At the PBE level, CuS in #142 (treated as non-magnetic) shows a density of 5.02 g/cm³, a cohesive energy of 3.39 eV/atom and a states at Fermi level of 0.42 per eV per atom. Experimentally, CuS (P63/mmc) has a cohesive energy of 670.2 kJ/mol (298 K). Experimentally, CuS (hexagonal, P63/mmc) has a density of 4.68 g/cm³ (293 K).
According to PBE, BaVNiAs2 in #129 has a formation energy of -0.67 eV/atom.
At the r²SCAN level, TlBO2 in R3 shows a density of 6.06 g/cm³ and a cohesive energy of 5.43 eV/atom.
According to r²SCAN, NiBeGa2 in #99 has a net magnetic moment of 0.00 μB/atom.
According to r²SCAN, NaFe2CrS4 in #156 has a theoretical band gap of 0.52 eV.
According to r2SCAN+U, CrPuO3 in #62 has a formation energy of -3.01 eV/atom.
According to r2SCANh, Li2BeSiO4 in #121 has a formation energy of -2.77 eV/atom.
According to r2SCANh, CsFeGeO4 in #173 has a band gap by r2SCANh of 4.09 eV and an excess of the least direct gap over the band gap by r2SCANh of 0.11 eV.
According to PBEsol, TcMnSi2 in P21 has a density of 7.03 g/cm³ and a states at Fermi level of 0.64 per eV per atom.
According to r2SCAN+rVV10, Ba2BiAt in #227 has a density of 6.06 g/cm³ and an energy above competing phases of -25 meV/atom.
According to r2SCAN+rVV10, Na2[B(OH)4]Cl in P4/nmm has a theoretical least direct gap of 5.52 eV.
At the r2SCAN+rVV10 level, Cs2SiP2 in #72 shows a volume of 32.4 Å³/atom. Experiment gives it a volume of 32.66 Å³/atom (diffraction).
At the the learned potential PET-MAD, at its own relaxed structure and not DFT's level, K3TlO3 in #160 shows a volume in a learned potential, at its own relaxed structure of 23.32 Å³ per atom, a formation energy in a learned potential, at its own relaxed structures of -1.158 eV per atom and an energy above rivals in a learned potential, at its own relaxed structures of 97 meV per atom.
According to r²SCAN, BaCuScS3 in #63 has a volume of 21.4 Å³/atom.
At the r2SCAN+rVV10 level, Sn2P2S6 in #14 shows a volume of 25.0 Å³/atom. Measurements on it find a volume of 22.66 Å³/atom (diffraction).
According to r2SCAN+rVV10, Hf2TaO6Br in #63 has a volume of 15.4 Å³/atom.
According to r²SCAN, TcAlB in #63 has a formation energy of -0.41 eV/atom.
According to r²SCAN, CaZr3Co2Si4 in #8 (remark: the magnetic order is undecided) has a largest atomic moment of 0.89 μB, a magnetisation of 0.00 T, a size of the spin polarisation at Fermi level of 0.0 % and a lead of parallel spins over the best other order of -2 meV per magnetic atom.
According to r2SCAN+rVV10, Cs2PdSe4 in #12 has a density of 4.97 g/cm³ and a cohesive energy of 3.26 eV/atom.
According to r²SCAN, Mg2NI in #122 has a formation energy of -0.89 eV/atom.
At the HSEsol level, CsIO2F2 in #29 shows a net magnetic moment of 0.00 μB/atom.
At the r²SCAN level, AlPO4 in C2/m (no spin) shows a volume of 23.8 Å³/atom. When AlPO4 (P3121) is measured, the volume is 12.89 Å³/atom (diffraction).
At the r²SCAN level, VWC2 in #194 shows a volume of 9.7 Å³/atom.
At the r²SCAN level, La2Rh7Ge3 in #187 shows a volume of 17.5 Å³/atom.